B1 columbium carbide, +1% biaxial strain in the (001) plane by PBEsol -> mean atomic volume 11.2 A^3/atom; vs experimental value: unstrained NbC (Fm-3m): volume 11.16 Å³/atom (diffraction)
tetragonal Au4Sc (#87) by vdW-DF-C09 -> mean atomic volume 17.4 A^3/atom